Simulation summary

When Ba₂YPaO₆ (space group Fm-3m) (external pressure of 2.5 GPa) is calculated with DFT-r2SCAN (remark: doubtful), the hole eff. mass (directional harmonic avg.) is 0.999 m_0.
When ordered Cd₀.₅Hg₀.₅Se (space group P-4m2) is calculated with DFT (LDA), the V/N is 28 Å³/atom.
We ran WC on monoclinic tungsten diphosphide ((001) biaxial strain, ε∥ = -1.5%, ε⊥ = 0) and found that its calculated energy band gap is 0.0 eV. As measured, unstrained WP2 (Cmc21) has a band gap of 0 eV (a metal, no gap).
We ran DFT-PBE on CsLiClI (space group R3m) (remark: without LO-TO splitting) and found that its ω_max(Γ) is 217 1/cm.